Simulation summary

Nb4Te3SSe4, sheet, +1.6% uniaxial strain along a shortest lattice vector by LDA => average nearest-neighbor distance 2.564 angstrom, thickness between the outermost atoms 3.538 angstrom, shortest Se nearest-neighbour distance 2.552 angstrom, largest Se–ligand distance in the first coordination shell 2.591 angstrom, in-plane transverse strain -0.152 %
CoPS4, sheet by r2SCAN+rVV10 => electron affinity (EA) 4.9 eV
LiFePO4 (Pnma) by HSE06 (remark: not the ground state) => magnetic moment per atom 0.6 μ_B/atom; vs observed: saturation moment per atom 0.6286 μB (orthorhombic olivine, single crystal, in a saturating field, 5 K, pulsed-field magnetization)
MnCoP (Pnma) by PBEsol => average volume per atom 11 A^3/atom; vs observed: volume 11.68 Å³/atom (diffraction)
TaNbS5 (I4mm), at 2 GPa by PBEsol => average volume per atom 32 A^3/atom
Cd4Se2STe (Pmm2), +3% uniaxial strain along [100], other dimensions held by r2SCAN+D3(BJ) => effective mass of electrons 0.10 m_0
Ag2PtGa (F-43m) by PBE => computed band gap 0.0 eV
PtSTe (P3m1) by vdW-DF-cx => electronic DOS in a window of about ±0.2 eV centered on the Fermi energy 0.288 states/eV per atom, mean Fermi velocity ⟨vF⟩ 4.812 10⁵ m/s
ordered Ta1.5Nb0.5O5 (#6) by MACE-MPA-0 (machine-learned potential) (remark: doubtful) => average volume per atom 14 A^3/atom
NbTa2N3 (#174), +1% biaxial strain in the (10-10) plane by PBEsol => strain energy per atom 4.121 meV per atom, mean in-plane normal stress in the tension-positive convention 6.214 GPa
SnLiNO (#29) by mBJ => hole effective mass mh* harmonically averaged over directions 1.243 m_0
brucite-type H2CdO2, -1.5% uniaxial strain along [0001], other dimensions held by r2SCAN+D3(BJ)-ATM => low-frequency dielectric constant 8
Cd4Mg3SeTe6 (#8), +1% biaxial strain in the (001) plane by LAK => computed band gap 2.0 eV
HfZnCu2S4 (#82), -1% uniaxial strain along [110] by PET-OMAD-S (machine-learned potential) => strain energy per atom 0.350 meV per atom, σ (uniaxial, tension positive) -0.558 GPa
GaCo3Mn3Si (#99) by SevenNet-l3i5 (machine-learned potential) (remark: doubtful: it relaxed to a cell whose proportions differ from the given one's by over 8%) => softest optical mode frequency at q = 0 (negative if unstable) 126.2 cm⁻¹
titanium orthosilicate (TiSiO4) (#186) by PBEsol (remark: doubtful) => hole effective mass mh* harmonically averaged over directions 1.767 m_0
AlB3N4 (#44), at 8 GPa by PBE+D3(BJ) (remark: doubtful) => hole effective mass mh* harmonically averaged over directions 1.157 m_0
Al2InYO6 (#164) by GW (G0W0@PBE) => computed Eg^dir 4.796 eV
InB3As4 (#215) by RPBE+D3 => formation energy 0.2 eV atom⁻¹
In8SeSTe6 (#35), at 3 GPa by PBEsol => computed band gap 0.0 eV
CuZnSe2 (R3m), +2% biaxial strain in the (0001) plane, other dimensions held by LAK => computed band gap 0.0 eV
sodium bisulfide (NaHS) (#11) by GW (G0W0@PBE) => computed band gap 5.3 eV
InAlGa2O6 (Cm) by SevenNet-l3i5 (machine-learned potential) (remark: doubtful: the cell is unstable against strain in DFT) => polycrystalline shear modulus in the Voigt-Reuss-Hill approximation 47.65 GPa, Young's modulus (Voigt–Reuss–Hill average) 123.0 GPa, Poisson's ratio (Voigt–Reuss–Hill average) 0.290, longitudinal sound speed in the polycrystalline material 5.501 km s⁻¹, vt (polycrystal) 2.991 km s⁻¹, ΘD (elastic) 436.9 K
manganese disulphide (MnS2) (#227) by r2SCAN (remark: doubtful: it includes the strain energy of another functional's geometry) => formation energy -0.8 eV atom⁻¹; vs observed: MnS2 (hauserite, Pa-3): formation enthalpy -223.8 kJ/mol (298.15 K)